DFT results

HSE06 run on SnTi2Ca2O8 [C2/m], (110) slab, 10.5 Å film finished: calculated band gap = 4.7 eV
r2SCAN run on MgAl2Se3S [Cm] finished: elastic Debye temperature = 289.3 K
r2SCAN run on GaAuSe2 [P4_2/m], (101) slab, 17.6 Å film finished: electron affinity = 3.9 eV
HSE06 run on Al2Ga2Mg [I4/mmm], (100) slab, 10.3 Å film finished: work function = 4.3 eV
MACE-MPA-0 (machine-learned potential) run on InCu3 [I4/mmm], (100) slab, 9.5 Å film finished: surface energy = 1.1 J/m2
r2SCAN run on Ga3Pd4La2Si [C222], Cd incorporated on the Ga sublattice (Cd_Ga) (4-fold site), 1 in 9 finished: density of states within about 0.4 eV of the Fermi level = 0.537 states/eV per atom
PBEsol run on ScTe2 [Immm], (001) surface, 13.5 Å film finished: calculated band gap = 0.0 eV
r2SCAN run on CsCl-type AgLa finished: density of states within about 0.2 eV of the Fermi level = 0.871 states/eV per atom, mean Fermi velocity = 5.195 10⁵ m/s
MACE-MPA-0 (machine-learned potential) run on Mg2GeO4 (magnesium orthogermanate) [Pbam] finished: volume = 10 Å³/atom; vs measured: Mg2GeO4 (Fd-3m): volume 10.01 Å³/atom (diffraction)
PET-MAD-S 1.6 (machine-learned potential) run on Hf3Zr3GeSi2 [P-62m] finished: volume = 20 Å³/atom
HSE06 run on Y3PdZn3Ge2 [P31m], neutral Y vacancy, 54-atom cell, from the pure elements (remark: doubtful: it includes the strain energy of another functional's geometry) finished: defect formation energy = 3.9 eV
PBEsol run on La2Pt3InGa4 [P-4m2], neutral Ga-on-La antisite, 30-atom cell, from the pure elements finished: defect formation energy = 3.7 eV